Task: estimate the GLLB-SC result for cubic perovskite rubidium lead trichloride (P = 1 GPa).
Answer: CBM effective mass 0.29 m_0

Q: What does revPBE give for Cs2Pb2F3Br3 in Pmm2 (remark: doubtful: it includes the strain energy of another functional's geometry)?
A: The E_form is -2.02 eV/atom.

Q: What does MACE-MPA-0 (machine-learned potential) give for LiOsSi2O6 in Fm-3m?
A: The E_form is -0.83 eV/atom.

Q: What does DFT (PBE) give for ordered Ca0.5Sr0.5TiO3 in Pmm2 (ε_[100] = +1.5%, uniaxial)?
A: The cell volume per atom is 12.3 Å3/atom.

Task: estimate the GW (G0W0 from PBE) result for Ga2ScN3 in P3m1 (fixed Ga2AlN3 cell).
Answer: calculated energy gap 3.76 eV

Task: estimate the PBEsol+SOC result for TaNbC2 in R-3m.
Answer: calculated energy gap 0.00 eV

Experimentally, unstrained LaCl3 (P63/m) has a band gap of 7.0 eV.
Task: estimate the GW (G0W0 from PBE) result for hexagonal lanthanum trichloride in P63/m (biaxial ε_∥ = +3.6%, (0001) plane).
Answer: calculated energy gap 6.92 eV

Task: estimate the MACE-MPA-0 (machine-learned potential) result for ordered SnS0.25Se0.25Te0.5 in C2/m (remark: without LO-TO splitting).
Answer: highest-frequency Γ mode without LO–TO splitting 143 cm⁻¹

When unstrained CrPb2O5 (phoenicochroite, C2/m) is measured, the refractive index is 2.38 (at 589 nm, least principal value).
Q: What does r2SCAN meta-GGA give for phoenicochroite (CrPb2O5) (ε_[100] = +0.8%, uniaxial)?
A: The lowest q = 0 optical phonon frequency ν_opt (minus sign if imaginary) is 39.11 cm⁻¹, the ⟨ε_∞⟩ is 4.892 and the static refractive index n(0) averaged over directions is 2.212.

Q: What does DFT (PBEsol) give for Cd4Hg2SeTe5 in P3m1 (biaxial ε_∥ = +2.4%, (0001) plane)?
A: The a-axis lattice constant is 4.663 angstrom, the unit-cell edge length c is 21.82 angstrom, the volumetric mass density is 6.336 g/cm3, the average nearest-neighbor distance ⟨d_NN⟩ is 2.792 angstrom, the shortest Se–neighbor distance in the first coordination shell is 2.681 angstrom and the d_max from Se to its first coordination shell is 2.763 angstrom.

Q: What does DFT (PBEsol) give for ordered Sn0.25Si0.75O2 in Cmmm ([010], [001] shear strain component = +2.25%)?
A: The CBM effective mass is 0.35 m_0.

Q: What does PBE+U give for KLaZrTiO6 in P2/m?
A: The calculated lowest direct band-gap energy E_dir is 2.836 eV.

Q: What does PW91 give for ordered LiTa0.5Nb0.5O3 in R-3 (ε_[1-100] = -2%, uniaxial)?
A: The cell volume per atom is 10.8 Å3/atom.

Task: estimate the PBE+D3(BJ) result for ordered In0.75Ga0.25Te0.5Se0.5 in P3m1 (ε_[1-100] = -4.5%, uniaxial).
Answer: lowest q = 0 optical phonon frequency ν_opt (minus sign if imaginary) 15.07 cm⁻¹

Q: What does DFT (PBEsol) give for V3GeN in Cmcm?
A: The cell volume per atom is 11.5 Å3/atom.

Task: estimate the rev-vdW-DF2 result for Ti2Rh5Cu2Al5 in P4mm (remark: doubtful).
Answer: maximum atom-resolved spin moment 0.077 Bohr magnetons